Computed values

According to r²SCAN+rVV10, from the optical spectrum, ScNiSi3 in Cmmm has a Drude plasma frequency of 4.22 eV. According to r²SCAN+rVV10, SiBPF10 in Cm has an E_form of -3.00 eV per atom. According to HSE06, orthorhombic ordered W₀.₅Mo₀.₅Se₂ in Pmma has a theoretical Eg (direct) of 1.76 eV. Experiment gives W0.5Mo0.5Se2 (alloy, P63/mmc) a smallest direct gap of 1.56 eV (optical absorption at room temperature). According to HSE06, ice XI (H₂O) has a theoretical Eg (direct) of 7.56 eV. As measured, H2O (ice, P63/mmc) has an optical gap of 7.4 eV (ultraviolet absorption edge).